DFT results

Compound	Symmetry	System	Functional	Remark	Result	measured
SrZrSb	I4/mmm	-	HSE	-	density of states N(E) averaged over approximately E_F ± 0.2 eV 0.593 states/eV per atom	-
Cr1 Na3 O8	I-42m, No. 121	-	r²SCAN	-	atomic volume 11.3 Å^3/atom	-
Ag1 As1 Na2 S3 Se1	Cm, No. 8	-	MACE-MPA-0 (machine-learned potential)	-	compression modulus 23 GPa	-
As1 Au2 Cs4 P1	Amm2, No. 38	-2.4% [100] uniaxial strain, lateral dimensions fixed	GGA-PBEsol	-	electron effective mass 0.35 m₀	-
MgZn5S6	P3m1	-	GGA-PBEsol	-	lowest zone-center optical phonon frequency (negative if imaginary) 36.30 1/cm; average electronic part of the relative permittivity 5.704; mean long-wavelength refractive index 2.388; birefringence Δn (n_e − n_o) -0.016	-
Co2Cu7	P-31m	-	SevenNet-l3i5 (machine-learned potential)	-	ΔH_f 0.06 eV atom⁻¹	-
Ga5 In3 P7 Sb1	Pm, No. 6	-	LAK	-	median optical transition energy 4.799 eV	-
C10H10Br2N2Pd	C2/m, No. 12	-	sX-LDA	-	calculated direct gap E_g,dir 3.344 eV	-
bixbyite In2O3	Ia-3	+0.75% biaxial strain in the (111) plane	SevenNet-l3i5 (machine-learned potential)	-	E(ε) − E(0) 1.033 meV atom⁻¹; average of the two in-plane principal stresses (tension taken as positive) 1.601 GPa	-
Hg1 S1	P3m1, No. 156	-	r2SCAN+SOC	-	atomic volume 25.8 Å^3/atom	Hg1 S1 (F-43m): volume 25.05 Å³/atom (diffraction)
MgVI4	C2/m	spins up-up-down	DFT-LDA	-	largest on-site spin moment 2.590 μ_B; energy relative to the ferromagnetically initialized solution -4.356 meV per V atom	-
Ag2 Bi1 In5 Ni2	P3m1, No. 156	-	SevenNet-0 (machine-learned potential)	-	ΔH_f -0.03 eV atom⁻¹	-
Ag1 Ca1 Pd1	Imma, No. 74	-	HSE	-	density of states N(E) averaged over approximately E_F ± 0.2 eV 0.271 states/eV per atom	-
Al6 Co5	Immm, No. 71	-	HSE12s	-	density of states N(E) averaged over approximately E_F ± 0.4 eV 0.245 states/eV per atom	-
ZrNiGe4	P4/mmm	-	r²SCAN	-	ΔH_f -0.24 eV atom⁻¹	-
MnPdP	P4/nmm	on the lattice of MnNiP	GGA-PBEsol	-	density of states N(E) averaged over approximately E_F ± 0.2 eV 0.380 states/eV per atom; spin polarization near the Fermi level -29.38 %; largest on-site spin moment 1.843 μ_B; magnetocrystalline anisotropy energy (positive for an easy axis) -0.009 meV atom⁻¹; E_MCA/V (easy axis positive) -0.132 MJ/m³; orbital magnetic moment μ_L of the most magnetic species 0.010 μ_B	-
Al8 As1 Sb7	Fmm2, No. 42	-	r2SCAN+D3(BJ)	doubtful: it includes the strain energy of another functional's geometry	ΔH_f -0.27 eV atom⁻¹	-
C4H10N2O2	Pnma, No. 62	-0.8% (100) biaxial strain	HSE06+D3	-	calculated direct gap E_g,dir 6.182 eV; hole effective mass (harmonic mean over directions) 3.615 m₀; E(ε) − E(0) 0.245 meV atom⁻¹; average of the two in-plane principal stresses (tension taken as positive) -0.301 GPa	-
Ca1 Mn1 Ru1 Si2	I-4m2, No. 119	↑↑↓ spin order	DFT-LDA	-	magnetic moment per atom 0.16 μB per atom	-
quaternary Heusler CrFeCoGe	-	+1.6% (001) biaxial strain	HSE12s	-	magnetic moment per atom 1.47 μB per atom	unstrained CrFeCoGe (F-43m): saturation moment per atom 0.75 μB (polycrystal, 5 K, M(H) in a PPMS)
Ca4 Ge1 Se6 Sn1	C2/m, No. 12	-	SCAN+rVV10	doubtful: it includes the strain energy of another functional's geometry	ΔH_f -1.59 eV atom⁻¹	-
YBiTe	P4/nmm	-	GGA-PBEsol	-	ΔH_f -1.06 eV atom⁻¹	-
Hf1 S8 Sn3	P3m1, No. 156	-	DFT-LDA	-	calculated direct gap E_g,dir 1.474 eV	-
F5 Li1	I4_1/amd, No. 141	-	optB88-vdW	doubtful	hole effective mass (harmonic mean over directions) 0.836 m₀	-
Fe1 Ni1	Pm-3m, No. 221	-	optB86b-vdW	-	density of states N(E) averaged over approximately E_F ± 0.2 eV 1.577 states/eV per atom; average electron speed at the Fermi level 2.382 10⁵ m/s; spin polarization near the Fermi level -82.77 %; largest on-site spin moment 2.693 μ_B	Fe0.5Ni0.5 (alloy, Fm-3m): ordered moment 2.6 μB (for Fe, neutron diffraction and magnetometry)
Ag2 In3 Ni6 Pd1	P3m1, No. 156	-	PET-OMat-S (machine-learned potential)	without LO-TO splitting	top zone-centre optical mode 259 1/cm	-
Bi1 Pt1 Sn6	R-3, No. 148	-	GGA-PBEsol	-	lowest zone-center optical phonon frequency (negative if imaginary) 18.32 1/cm	-
CdPbTe2	P4/mmm	-	GGA-PBEsol	-	atomic volume 30.2 Å^3/atom	-
Hf2 O6 Pb1 Sr1	Imm2, No. 44	+1.5% (100) biaxial strain	r²SCAN	-	absorption edge at α = 10 μm⁻¹ 4.422 eV; reflectance at 589 nm 15.21 %; index of refraction n for 589 nm light 2.278; optical extinction coefficient at a wavelength of 589 nm 0.000; index of refraction n for 193 nm light 2.566; optical extinction coefficient at a wavelength of 193 nm 1.416	-
Ge2 Sm1 Zn2	I4/mmm, No. 139	-	GGA-PBEsol	-	density of states N(E) averaged over approximately E_F ± 0.2 eV 2.187 states/eV per atom; spin polarization near the Fermi level 80.64 %; largest on-site spin moment 5.485 μ_B	-
Se1 Ti1	Pnma, No. 62	-2.4% (001) biaxial strain	GAM	-	reflectance at 589 nm 47.23 %; index of refraction n for 589 nm light 2.901; optical extinction coefficient at a wavelength of 589 nm 2.602; index of refraction n for 193 nm light 1.554; optical extinction coefficient at a wavelength of 193 nm 2.408	-
CsZnP	P-6m2	-2.4% uniaxial strain along [1-100], other dimensions held	HSE	-	calculated energy gap 1.36 eV	-